Simulation summary

r2SCAN gives tetragonal SnZnMgO4(001) surface (space group P4122) a surface energy σ of 1.29 J/m². HSE06 predicts that monoclinic AuBiO2 (space group P21/m) has a calculated direct band gap of 2.67 eV, a calculated energy gap including spin-orbit interaction of 1.74 eV and a crystallographic density D_x of 10.18 g/cc. r2SCAN, against HSE06's band edges predicts that Cl_{i} in triclinic Ga4Sr3O9 (space group P-1) has an acceptor level above the VBM of 1.74 eV and a deepest defect level measured from the nearest band edge of 1.74 eV. r2SCAN0 gives cubic ScSr26O27 (space group Fm-3m) an atomic volume of 16.6 Å3/atom. r2SCAN gives a dilute Nb impurity in C40 tantalum disilicide an enthalpy of solution of Nb substituting for Ta of -1.62 eV, an E_sol(Nb_Ta) at the solubility limit of 0.00 eV, a misfit volume of substitutional niobium on the tantalum sublattice of 0.4 Å3 and a binding energy E_bind of the Nb–vacancy pair (Nb on the Ta sublattice) of -0.01 eV. r2SCAN+D4 gives beta-vanadium(V) oxide a formation energy per atom of -2.49 eV per atom. Measurements on V2O5 (orthorhombic, Pmmn) find a formation enthalpy of -1551 kJ/mol (298 K). HSE06 gives trigonal NiPbIO6 (space group P312) (remark: the magnetic order is undecided) a highest magnetic moment on any atom of 0.91 μ_B, a magnetic polarization J of 0.10 T and an energy by which FM order is favored over the best competing order of 0.0 meV per magnetic atom. r2SCAN gives hexagonal Hf3N2 (space group P63mc) a formation energy per atom of -1.56 eV per atom. r2SCAN predicts that tetragonal AlCuFe (space group P4/nmm) has a formation energy per atom of -0.20 eV per atom. r2SCAN gives Y2AuS (space group Cmcm) a modulus of elasticity in shear of 39 GPa and a Young's modulus E of 103 GPa. HSE06 gives monoclinic CuLaTeS (space group P21/c) a calculated band gap of 1.05 eV. r2SCAN gives rhombohedral InNd2Te (space group R-3m) a formation energy per atom of -1.11 eV per atom. HSE06+D3 gives trigonal Zn2CaAs2 (space group P-3m1) a calculated band gap of 1.28 eV. r2SCAN predicts that the (131) surface of Zr6N5 (space group C2/m) (remark: on (131), with the saddle 0.53 eV below the gas) has an energy barrier for dissociating gaseous H2O on the surface (r²SCAN) of 0.00 eV. HSE06 predicts that NaPaO3 (space group Pm-3m) has a calculated direct band gap of 4.69 eV and a calculated energy gap including spin-orbit interaction of 4.09 eV. r2SCAN gives tetragonal Ni3Ta2 (space group I4/mmm) an atomic volume of 13.5 Å3/atom. r2SCAN+rVV10 gives orthorhombic Ta2SrNaO6 (space group Cmmm) an elongation of the Wulff shape of 1.04, an equilibrium crystal shape (ECS) flatness of 1.06, an area fraction of the dominant facet family in the Wulff shape of 20 %, an average surface energy of the equilibrium crystal shape of 1.515 J/m², a ΔE_f (5 nm particle) of -2.936 eV per atom and a sphericity of the equilibrium crystal shape of 0.95. r2SCAN predicts that the (02-21) surface of Ca4Mg3 (space group R-3) has a surface energy σ of 0.62 J/m². the study of adsorption in HSE06+D4 (starting from r2SCAN+rVV10's structures) gives rhombohedral Bi3SbTe6(11-20) surface (space group R3m) (slab: large) a ΔE_ads(CO) at the HSE06-D4 level of -0.25 eV. r2SCAN gives tetragonal MnLaSi (space group P4/nmm) a highest magnetic moment on any atom of 3.65 μ_B and an energy by which FM order is favored over the best competing order of -146 meV per magnetic atom. In experiments on MnLaSi (P4/nmm), the ordered moment is 3.27 μB (powder, for Mn, 1.4 K, neutron diffraction). r2SCAN gives tetragonal Pt4Fe5(301) surface (space group I4/mmm) a WF of 4.94 eV. r2SCAN gives cubic double perovskite TaYbBa2O6(100) surface a surface energy σ of 1.16 J/m². r2SCAN+rVV10 gives neutral v_{Zn} in tetragonal InZn2AgTe4 (space group I-4) (Zn-rich) a formation energy of 2.09 eV. HSEsol gives triclinic ScBi7Ag8K8Cl40 (space group P-1) a calculated band gap of 3.56 eV. PBE0 predicts that tetragonal SnZnNa2S4 has a calculated band gap of 3.88 eV. Measurements on it find a band gap of 3.1 eV (tetragonal). r2SCAN predicts that Ag3GeO4 (space group P-43n) has a net magnetic moment μ of 0.12 μB/atom. r2SCAN gives rhombohedral GaPt3Sc4 (space group R3m) a crystallographic density D_x of 9.68 g/cc, an energy above the lowest-energy combination of other phases of 20 meV/atom, an energy of cohesion of 5.66 eV per atom and a N(E_F) of 0.49 per eV per atom. r2SCAN gives tetragonal Cu2ZrSi2 (space group I4/mmm) (remark: −0.56 eV on another face) a ΔE(H*) − ΔE(CH3*) computed with r2SCAN of -0.96 eV. HSE06 gives trigonal Zn2CaF6 (space group P-31m) a calculated direct band gap of 7.54 eV. G0W0@r2SCAN gives Ca11(CN2)2N6 (space group P42/mnm) (atoms: as cut) a calculated G₀W₀ quasiparticle band gap of 1.97 eV. r2SCAN gives orthorhombic Mo8Eu4SrCs3O32 (space group F222) (remark: the magnetic order is undecided) a net magnetic moment μ of 0.52 μB/atom. band alignment in G0W0 (on r2SCAN's bands) gives the (111) facet of orthorhombic Ca2PbO4 (calcium orthoplumbate) (space group Pbam) a G0W0 ionization potential of 6.36 eV and an E_vac − E_CBM (G0W0, most stable face) of 3.20 eV.